Simulation summary

## KSr2Ta3O10 (P4/mmm)
HSE06 results
net spin moment: 0.00 μB per atom

## Hg3Te2Se (P3_1)
r2SCAN+rVV10 results
net spin moment: 0.00 μB per atom

## Cs2NaCeI6 (Fm-3m)
r2SCAN+U results
remark: the magnetic order is undecided
net spin moment: 0.10 μB per atom

## MnGe (manganese monogermanide) (P4/mmm)
r²SCAN results
net spin moment: 0.00 μB per atom
lab value: MnGe (cubic B20 (FeSi type), P213): saturation moment per atom 1 μB (ceramic, high-field magnetisation)